DFT results

* cubic Laves phase HoIr₂: OFR2 V/N 17.4 Å³/atom; vs measured: volume = 17.60 Å³/atom (diffraction)
* PrAs [Fm3̄m, no. 225]: HSE06+D3 V/N 26.8 Å³/atom; vs measured: volume = 26.96 Å³/atom (diffraction)
* ErBiW2O9 [Pnma]: DFT-r2SCAN V/N 13.6 Å³/atom; vs measured: volume = 13.79 Å³/atom (293 K, diffraction)
* Pd2HfGa [Fm-3m]: DFT-HSE06 V/N 16.2 Å³/atom
* AuCu3-type LuPt₃: MS2 V/N 16.2 Å³/atom; vs measured: volume = 16.33 Å³/atom (diffraction)
* L12 Fe₃Pt: vdW-DF3-opt2 V/N 12.7 Å³/atom; vs measured: volume = 14.49 Å³/atom (diffraction)
* hexagonal perovskite Ba₅Nb₄O₁₅: vdW-DF-cx V/N 14.1 Å³/atom; vs measured: volume = 14.28 Å³/atom (298 K, diffraction)
* CoB [Pnma]: BEEF-vdW V/N 7.8 Å³/atom; vs measured: volume = 7.86 Å³/atom (diffraction)